{"compound": "CaBi2O6", "space_group": "P-31m", "system": "biaxially strained by -1% in the (0001) plane", "method": "PBEsol", "volume [Å³ per atom]": 14.6}
{"compound": "SrMg2Sn2", "space_group": "I4/mmm", "system": "under uniaxial strain of -1.2% in the [110] direction", "method": "PBEsol", "volume [Å³ per atom]": 27.4}
{"compound": "BaLa2Se3", "space_group": "P-3m1", "method": "optB86b-vdW", "volume [Å³ per atom]": 30.1}
{"compound": "Rb2AcBiS4", "space_group": "P2/m", "system": "at a pressure of 4 GPa", "method": "PET-OMat-S (machine-learned potential)", "volume [Å³ per atom]": 28.6}
{"compound": "rhombohedral Bi2Se3", "space_group": "R-3m", "system": "+1.2% uniaxial strain along [11-20]", "method": "r2SCAN+D3(BJ)", "volume [Å³ per atom]": 29.1, "experiment": "unstrained Bi2Se3 (R-3m): volume = 28.38 Å³/atom (diffraction)"}
{"compound": "Ga4P3N", "space_group": "R3m", "method": "GFN1-xTB (tight binding)", "volume [Å³ per atom]": 20.3}
{"compound": "TiAuZnAl", "space_group": "Pmmm", "method": "PBEsol", "volume [Å³ per atom]": 15.3}
{"compound": "NaDyS2", "space_group": "R-3m", "system": "-1% biaxial strain in the (11-20) plane", "method": "MACE-MPA-0 (machine-learned potential)", "volume [Å³ per atom]": 22.8}
{"compound": "In3Ga2P4As", "space_group": "Imm2", "system": "biaxially strained by -0.5% in the (001) plane", "method": "r2SCAN-L", "volume [Å³ per atom]": 23.9}
{"compound": "Sr2TiRuO6", "space_group": "Fm-3m", "method": "HSEsol", "volume [Å³ per atom]": 11.6}
{"compound": "CaSb2S3O", "space_group": "Cm", "method": "LDA", "volume [Å³ per atom]": 23.0}
{"compound": "CsLi2TeCl", "space_group": "I4mm", "method": "LDA", "volume [Å³ per atom]": 26.4}
{"compound": "MgPd2Cu", "space_group": "Fm-3m", "method": "EAM (force field)", "volume [Å³ per atom]": 15.9}
{"compound": "V4PdSi5", "space_group": "P4/mmm", "method": "PBEsol", "volume [Å³ per atom]": 12.9}
{"compound": "SiSn", "space_group": "P-6m2", "system": "biaxially strained by -2% in the (0001) plane", "method": "WC", "volume [Å³ per atom]": 26.0}
{"compound": "ZrTaSnS6", "space_group": "P3m1", "system": "at 2 GPa", "method": "r2SCAN+D3(BJ)", "volume [Å³ per atom]": 20.6}
{"compound": "In3Te4", "space_group": "R-3m", "system": "biaxially strained by -0.5% in the (0001) plane", "method": "HSE06+D3(BJ)", "volume [Å³ per atom]": 28.9}
{"compound": "FeZn5", "space_group": "R32", "method": "HSE06", "remark": "not the ground state", "volume [Å³ per atom]": 14.6}
{"compound": "Si5C", "space_group": "Imm2", "method": "r2SCAN-L", "volume [Å³ per atom]": 16.3}
{"compound": "Ta10VMo", "space_group": "C2/m", "method": "vdW-DF3-opt1", "volume [Å³ per atom]": 17.1}
{"compound": "Mn3CdN", "space_group": "Pm-3m", "method": "LDA", "remark": "not the ground state", "volume [Å³ per atom]": 10.9}
{"compound": "Ti2Si", "space_group": "P-62m", "method": "OFR2", "volume [Å³ per atom]": 15.5}
{"compound": "YCr2Ga2C", "space_group": "P4/mmm", "method": "PET-OMat-S (machine-learned potential)", "volume [Å³ per atom]": 14.6}
{"compound": "MgRh2Ga", "space_group": "Fm-3m", "method": "r2SCAN", "volume [Å³ per atom]": 13.9}
{"compound": "AgGa2AsSe2", "space_group": "I-4m2", "method": "PBE0", "volume [Å³ per atom]": 24.3}
{"compound": "AuAgCl6", "space_group": "P312", "method": "PBEsol", "volume [Å³ per atom]": 22.7}
{"compound": "In4N2PSb", "space_group": "P3m1", "method": "HSE06", "volume [Å³ per atom]": 21.9}
{"compound": "Nb2V3Fe", "space_group": "R-3m", "method": "SevenNet-l3i5 (machine-learned potential)", "volume [Å³ per atom]": 14.6}
{"compound": "Zr2AuZn", "space_group": "P4/mmm", "method": "mBEEF", "volume [Å³ per atom]": 18.8}
{"compound": "Ge5SiN8", "space_group": "F-43m", "system": "biaxially strained by -0.75% in the (111) plane", "method": "PBEsol", "volume [Å³ per atom]": 9.6}
{"compound": "AlP (aluminum phosphide)", "space_group": "P4_2/mnm", "method": "LDA", "volume [Å³ per atom]": 21.0}
{"compound": "Y3AuAl3Si2", "space_group": "P-62m", "method": "MS-PBEl", "volume [Å³ per atom]": 19.8}